Computed values

* MgCo4Ga11 (space group P2/m, no. 10): r2SCAN average volume per atom 15.4 Å^3/atom
* CsAgMnSe2 (space group I-4m2, no. 119): r²SCAN+rVV10 average volume per atom 27.0 Å^3/atom
* NiGa2MoO6 (space group C2/c, no. 15): r²SCAN+U average volume per atom 11.2 Å^3/atom
* ZrPt4 (space group Imma, no. 74): r2SCAN average volume per atom 16.4 Å^3/atom
* InSn (space group P21/m, no. 11): r2SCAN average volume per atom 27.2 Å^3/atom
* C14H14O2Se2 (space group P-1, no. 2): r²SCAN+rVV10 average volume per atom 10.0 Å^3/atom
* AgCo3Pd2Se8 (space group R3m, no. 160): r2SCAN average volume per atom 19.3 Å^3/atom
* Ta3NiAl2N (space group Fd-3m): r2SCAN average volume per atom 13.6 Å^3/atom
* Nb-1212 (Sr2GdCu2NbO8) (space group I4/mcm, no. 140): r²SCAN+U average volume per atom 12.4 Å^3/atom
* Na2PdP2O7 (space group C2/c, no. 15): r2SCAN average volume per atom 12.9 Å^3/atom [experiment: volume = 12.96 Å³/atom (diffraction)]
* ScAl5 (space group Cmmm, no. 65): r2SCAN average volume per atom 16.8 Å^3/atom
* PtBr2Cl2 (space group Cmmm, no. 65): r²SCAN+rVV10 average volume per atom 24.2 Å^3/atom